Cd2 Mg1 S1 Se2 [Imm2, orthorhombic]; hybrid DFT (HSE06); theoretical band gap 2.16 eV
O4 Tl3 V1 [Imm2, orthorhombic]; r2SCANh; theoretical smallest direct gap 3.393 eV
Al3 Ni3 Ru2 Si2 [Amm2, orthorhombic], +3% biaxial strain in the (001) plane, other dimensions held; hybrid DFT (HSE06); theoretical band gap 0.00 eV
Co1 Ge2 Ir1 [P2₁, monoclinic], +1.6% uniaxial strain along [001]; rSCAN; density of states within about 0.2 eV of the Fermi level 0.335 states/eV per atom
L12 VRh₃; DFT-LDA; elastic constant C44 227.3 GPa; Poisson's ratio (Hill average) 0.248; longitudinal speed of sound in a polycrystal 6.909 km/s; transverse speed of sound in a polycrystal 3.997 km/s; elastic Debye temperature 561.6 K
Sr2Ag2SeTeF2 [Cm]; OFR2 (remark: doubtful: it includes the strain energy of another functional's geometry); energy relative to the P4mm order 3.069 meV/atom
SnS2O8 [C2/m]; evGW0@r2SCAN; theoretical band gap 6.51 eV
B1 Co2 [I4/mcm, tetragonal], -0.5% uniaxial strain along [110]; DFT (r2SCAN); density of states within about 0.2 eV of the Fermi level 0.546 states/eV per atom; spin polarisation near the Fermi level -62.97 %; largest spin moment on one atom 1.456 μB [experimental value: unstrained B1 Co2 (I4/mcm): ordered moment = 0.81 μB (single crystal, for Co, magnetometry)]
Np3 Tl1 [Pm-3m, cubic]; DFT-LDA; net magnetic moment 1.79 μB per atom
Bi1 In1 Sn1 [Pnma, orthorhombic], +1.5% biaxial strain in the (010) plane; hybrid DFT (HSE06); theoretical band gap 0.00 eV
Ag1 Ge2 Zr1 [P4/nmm, tetragonal]; hybrid DFT (HSE06); theoretical band gap 0.00 eV
TaTi2S2Se4 [P3m1]; LDA+SOC; density of states within about 0.2 eV of the Fermi level 0.463 states/eV per atom
Cu3 Ti4 W1 [P4/mmm, tetragonal]; EAM (force field) (remark: without LO-TO splitting); highest zone-center phonon frequency 254 cm⁻¹
Ni1 O6 V1 Y2 [R-3, rhombohedral]; DFT (PBEsol) (remark: doubtful); density of states within about 0.2 eV of the Fermi level 0.447 states/eV per atom; spin polarisation near the Fermi level -99.95 %; largest spin moment on one atom 1.357 μB
VPtAl [P63/mmc], on the lattice of MnPtAl; MACE-MPA-0 (machine-learned potential); elastic constant C44 17.26 GPa; Poisson's ratio (Hill average) 0.378
Co2 Cu7 [P-31m, trigonal]; EAM (force field); elastic constant C44 45.30 GPa; Poisson's ratio (Hill average) 0.321; longitudinal speed of sound in a polycrystal 4.779 km/s; transverse speed of sound in a polycrystal 2.455 km/s; elastic Debye temperature 360.9 K